DFT results

DFT (PBEsol) predicts that MgHgS2 in Cm has a volume of 21.6 Å³/atom. Experimentally, KH2N (P21/m) has a volume of 13.86 Å³/atom (diffraction). DFT (PBEsol) gives KH2N in P2_12_12 a volume of 12.6 Å³/atom. hybrid DFT (HSE06) predicts that Sr5N2SeS in Cm has a volume of 25.9 Å³/atom. PET-MAD-S 1.6 (machine-learned potential) gives FrKScAgCl6 in F-43m a volume of 28.2 Å³/atom. DFT (r2SCAN) gives Ti7Fe4Co2 in C2/m (remark: doubtful) a volume of 14.0 Å³/atom. DFT (PBEsol) gives KNa7O4 in P3m1 a volume of 19.3 Å³/atom. DFT-LDA gives Fe12Co3Ni in Pm-3m a volume of 10.6 Å³/atom. r2SCAN+D3(BJ) predicts that Rb2NbVO2I8 in P-1 has a volume of 33.0 Å³/atom. DFT (r2SCAN) predicts that Cd2Hg4Zn6Te3Se9 in Fmm2 has a volume of 27.3 Å³/atom. DFT (r2SCAN) gives La2CoIr3 in R-3m a volume of 18.2 Å³/atom. hybrid DFT (HSE06) predicts that Ca2MgSe3 in Immm has a volume of 24.3 Å³/atom. DFT (r2SCAN) gives ZrRhPdAl in I-4m2 a volume of 16.0 Å³/atom.